DFT results

HISS predicts that Mg1 O4 Pb3 (P-43m, no. 215) has a theoretical minimum vertical band gap of 2.218 eV and a m_h* (harmonic average over directions) of 0.901 mₑ.

DFT-HSE06 predicts that Al2 Ga1 In1 P4 (P-42m, no. 111) (+0.8% [001] uniaxial strain) has a theoretical minimum vertical band gap of 2.307 eV, a strain energy of 1.077 meV/atom and a σ (uniaxial, tension positive) of 0.702 GPa.

TPSSh predicts that B3 N5 Sc2 (Imm2, no. 44) has a theoretical minimum vertical band gap of 0.252 eV.

HISS+SOC predicts that Ca1 H4 K1 Rb1 (I4mm, no. 107) has a theoretical minimum vertical band gap of 5.034 eV.

Experiment gives In2Ge2O7 (C2/m) a band gap of 4.43 eV. DFT (LDA) predicts that In2Ge2O7 (Fd-3m) has a theoretical minimum vertical band gap of 1.453 eV.

DFT-HSE06 predicts that Cl1 Cs1 O6 Ti1 (P312, no. 149) ((0001) biaxial strain, ε = -2.4%) has a theoretical minimum vertical band gap of 3.229 eV.

GW (G0W0@r²SCAN) predicts that CdZn4S3Te2 (R3m) (at 2 GPa) has a theoretical minimum vertical band gap of 1.530 eV.

In experiments on InTe (I4/mcm), the band gap is 0.22 eV (polycrystal, optical absorption). DFT (LDA) predicts that indium monotelluride (InTe) (R3m, no. 160) has a theoretical minimum vertical band gap of 0.163 eV.